First-principles data

monoclinic NiHgPd2O4 (C2/m)
functional: WC
remark: doubtful: it includes the strain energy of another functional's geometry
energy of formation: -0.4 eV per atom

tetragonal Co6FeMn (P4/mmm)
functional: optB86b-vdW
net moment: 1.2 μB per atom

B2 CoFe (Pm-3m)
functional: DFT-PBE
volume: 11 Å³ per atom
expt.: volume = 11.66 Å³/atom (diffraction)

hexagonal indium monosulfide (InS) (P63/mmc)
functional: PBE0
calculated smallest direct gap: 2.213 eV
expt.: InS (Pnnm): smallest direct gap = 2.45 eV (single crystal, 290 K, electroreflectance)

tetragonal silver telluride (Ag2Te) (I4/mmm)
functional: DFT (LDA)
remark: doubtful: it includes the strain energy of another functional's geometry
energy of formation: 0.1 eV per atom
expt.: Ag2Te (orthorhombic): formation enthalpy = -36 kJ/mol (298 K)

triclinic ordered Sb2Se0.5Te2.5 (P1), (010)-plane biaxial strain: -0.5%
functional: hybrid DFT (HSE06)
calculated smallest direct gap: 0.333 eV

orthorhombic ordered Hf0.5Zr0.5VSi2 (Pmm2), 10 GPa
functional: DFT-PBEsol
volume: 14 Å³ per atom

hexagonal BiInCu3Pd (P-6m2), 4 GPa
functional: BLYP
remark: doubtful
density of states within about 0.2 eV of the Fermi level: 0.308 states/eV per atom

rhombohedral ordered GaTe0.25Se0.5S0.25 (R3m), (0001)-plane biaxial strain: +3%
functional: PBE+D3(BJ)
lattice constant a: 3.928 Å
lattice constant c: 46.48 Å
density: 4.783 g/cm³
mean distance to the nearest neighbour: 2.490 Å
shortest distance from Ga to its first shell of neighbours: 2.441 Å
longest distance from Ga to its first shell of neighbours: 2.635 Å

rhombohedral ordered Al1.5Ga0.5Se3 (R3)
functional: MACE-MPA-0 (machine-learned potential)
elastic constant C44: 19.43 GPa
Poisson's ratio (Hill average): 0.330
longitudinal speed of sound in a polycrystal: 4.523 km/s
transverse speed of sound in a polycrystal: 2.280 km/s
elastic Debye temperature: 274.8 K

cubic IrBiBa2O6 (Fm-3m)
functional: DFT-PBEsol
remark: doubtful
net moment: 0.2 μB per atom

tetragonal thallium gallium disulfide (TlGaS2) (I4/mcm)
functional: PET-OMAD-S (machine-learned potential)
remark: without LO-TO splitting
top optical phonon: 368 cm⁻¹

trigonal AlGa2PAs2 (P3m1)
functional: r²SCAN+D3(BJ)-ATM
hole mass (harmonic mean over directions): 0.206 m_e
shear modulus (Hill average): 49.79 GPa
Young's modulus (Hill average): 123.8 GPa
elastic constant C11: 155.6 GPa
elastic constant C12: 47.42 GPa

tetragonal Cd3SSe2 (I-4m2)
functional: PBE0@PBE
calculated band gap: 2.2 eV

rhombohedral zinc chloride (ZnCl2) (R-3m), 0.5 GPa
functional: PBE+D3(BJ)
change in volume: -2.086 %

rhombohedral ReAuCuCl6 (R3)
functional: rSCAN
largest spin moment on one atom: 2.181 μB

Ta2TiCrO8 (Imm2)
functional: DFT-PBE
energy of formation: -2.7 eV per atom

cubic calcium hexaboride (CaB6) (Pm-3m)
functional: DFT-PBEsol
bulk modulus: 153 GPa
expt.: bulk modulus = 170 GPa (powder, synchrotron XRD in a diamond anvil cell at room temperature)

cubic lutetium monosulfide (LuS) (F-43m)
functional: DFT-PBE
energy of formation: -1.5 eV per atom
expt.: LuS (Fm-3m): formation enthalpy = -416.6 kJ/mol (powder, 298 K, Knudsen effusion mass spectrometry with Gibbs-Duhem integration)

rhombohedral HfBaN2 (R3m)
functional: DFT-PBEsol
remark: doubtful
hole mass (harmonic mean over directions): 1.487 m_e

diamond cubic silicon (Fd-3m)
functional: hybrid DFT (HSE06)
calculated band gap: 1.3 eV
expt.: band gap = 1.12 eV (cubic, 298 K)

β-silicon nitride, +2.4% biaxial strain in (0001), no Poisson relaxation
functional: non-SCC DFTB (tight binding)
lowest optical phonon at the zone centre (negative if imaginary): 151.8 cm⁻¹

monoclinic NbLuP2I2 (Pm), (100)-plane biaxial strain: +1.5%
functional: DFT (LDA)
mean electron mass: 1.15 electron masses

Be (P63/mmc), +1.6% biaxial strain in the (0001) plane
functional: PET-OMAD-S (machine-learned potential)
volume: 8 Å³ per atom
expt.: unstrained Be (P63/mmc): volume = 8.11 Å³/atom (diffraction)